Computed values

[r2SCAN+rVV10] GaDy3S6 (No. 36): volume = 22.5 Å³/atom
[r2SCAN] Sc6GeS3 (C2/m): volume = 20.7 Å³/atom
[r2SCAN] Al4Sr (No. 139): volume = 22.2 Å³/atom
[PBEsol] BiAgSr (No. 194): volume = 29.0 Å³/atom; vs experiment: volume 29.10 Å³/atom (diffraction)
[r2SCAN+rVV10] Ge2TeS (No. 11): volume = 24.8 Å³/atom
[r2SCAN] RbAlS3 (Cc): volume = 28.0 Å³/atom
[r2SCAN] TiGeSi (Cmcm): volume = 15.2 Å³/atom
[r2SCAN] Ta3Th2Si4 (No. 14): volume = 18.9 Å³/atom
[r2SCAN] Y3Ge7 (No. 65): volume = 20.7 Å³/atom
[r2SCAN] Ag4Zr3 (No. 139): volume = 19.5 Å³/atom
[r2SCAN] TaHf2B6 (No. 191): volume = 9.6 Å³/atom
[r2SCAN] Sc2Ni12P7 (P-6): volume = 11.7 Å³/atom; vs experiment: volume 12.20 Å³/atom (295 K, diffraction)
[r2SCAN] Pb4Au (No. 68): volume = 29.1 Å³/atom
[HSE06+D3] ZnCdSeS (No. 160): volume = 23.3 Å³/atom
[r2SCAN+rVV10] Cs2Sb3Te6 (No. 12): volume = 40.3 Å³/atom
[HSE06] orthorhombic AgTaO3 (Cmcm): volume = 12.2 Å³/atom; vs experiment: AgTaO3 (R3c): volume 12.10 Å³/atom (diffraction)